{"formula": "Mg3ZnO4", "sg": "#123", "case": "at 20 GPa", "xc": "PBE0+D3(BJ)-ATM", "calculated energy gap [eV]": 5.9}
{"formula": "HfVO4", "sg": "#115", "xc": "HSE06", "calculated energy gap [eV]": 1.3}
{"formula": "KNa2AsO4", "sg": "#121", "case": "with the lattice vectors of KAg2AsO4", "xc": "HSE06", "calculated energy gap [eV]": 5.4}
{"formula": "YVAs2", "sg": "#123", "case": "-1.5% (001) biaxial strain", "xc": "PBEsol", "calculated energy gap [eV]": 0.0}
{"formula": "PbMnI4", "sg": "#166", "case": "(0001) plane strained biaxially by +1%, remaining dimensions unchanged", "xc": "LDA", "calculated energy gap [eV]": 1.4}
{"formula": "HfGe3O8", "sg": "#38", "xc": "HSE06", "calculated energy gap [eV]": 3.5}
{"formula": "MoFeNi2P2", "sg": "#38", "case": "-2% (001) biaxial strain", "xc": "PBEsol", "calculated energy gap [eV]": 0.0}
{"formula": "Sn6S5Se", "sg": "#38", "case": "at 1 GPa", "xc": "PBEsol", "calculated energy gap [eV]": 0.0}
{"formula": "Mg3CTe", "sg": "#221", "case": "(001) plane strained biaxially by +2.4%, remaining dimensions unchanged", "xc": "HSE06@PBE", "calculated energy gap [eV]": 1.4}
{"formula": "rock-salt RbI", "sg": "#225", "case": "at 1 GPa", "xc": "GW (G₀W₀@PBE)", "calculated energy gap [eV]": 6.0, "measured": "RbI (Fm-3m) at ambient pressure: optical gap 5.7 eV (lowest absorption peak)"}
{"formula": "Zr2S3Se", "case": "atomically thin sheet", "xc": "HSEsol", "calculated energy gap [eV]": 1.4}
{"formula": "La2YAl3O9", "sg": "#164", "xc": "PBE", "calculated energy gap [eV]": 3.2}
{"formula": "ZnAl2O4 spinel", "xc": "HSE06@PBE", "calculated energy gap [eV]": 5.9}
{"formula": "Zr4RuPt3Si4", "sg": "#6", "case": "+3% strain applied along the [010] axis", "xc": "revPBE", "calculated energy gap [eV]": 0.0}
{"formula": "wurtzite GaAs", "sg": "#186", "xc": "GW (G₀W₀@PBE)", "calculated energy gap [eV]": 1.0, "measured": "GaAs (F-43m): band gap 1.4 eV (300 K)"}
{"formula": "trigonal Se", "xc": "HSE06", "calculated energy gap [eV]": 1.1, "measured": "band gap 1.8 eV (298 K)"}